{"formula": "magnesium chromite", "sg": "Fd-3m, No. 227", "xc": "MACE-MPA-0 (machine-learned potential)", "remark": "not the ground state", "volume [Å³/atom]": 10.9, "experiment": "volume 10.33 Å³/atom (diffraction)"}
{"formula": "Sn3CO8", "sg": "C2, No. 5", "xc": "MACE-MPA-0 (machine-learned potential)", "energy of formation [eV/atom]": -1.52}